{"compound": "Mo3Ti4", "space_group": "Cm", "system": "+1% (010) biaxial strain", "method": "DFT-r2SCAN", "theoretical band-gap energy [eV]": 0.00}
{"compound": "YTaO4 (yttrium tantalate)", "space_group": "P2/c", "system": "in the unit cell of TiTaO4", "method": "LAK", "theoretical band-gap energy [eV]": 4.66, "experiment": "YTaO4 (P2/c): optical gap 5.1 eV (at an unstated temperature, from absorption and luminescence, on a powder)"}
{"compound": "Mg2Ni2Al", "space_group": "Immm", "method": "DFT-HSE06", "theoretical band-gap energy [eV]": 0.00}
{"compound": "GaAgSO", "space_group": "Pc", "system": "P1 configuration, 50% heteroatomic pairs", "method": "DFT-HSE06", "theoretical band-gap energy [eV]": 1.64}
{"compound": "Sc2S3 (scandium(III) sulfide)", "space_group": "Fddd", "system": "under 1 GPa pressure", "method": "DD-r2SCANH", "theoretical band-gap energy [eV]": 2.18, "experiment": "Sc2S3 (Fddd) at ambient pressure: band gap 2.8 eV"}
{"compound": "Ce2FeGe4", "space_group": "Amm2", "method": "DFT-PBEsol", "theoretical band-gap energy [eV]": 0.00}
{"compound": "Mn2Hf2CSi2", "space_group": "I4/mmm", "system": "spins alternating (001) planes", "method": "HISS", "theoretical band-gap energy [eV]": 0.00}
{"compound": "Zn2Au4MnTi", "space_group": "P4/mmm", "method": "DFT (LDA)", "theoretical band-gap energy [eV]": 0.00}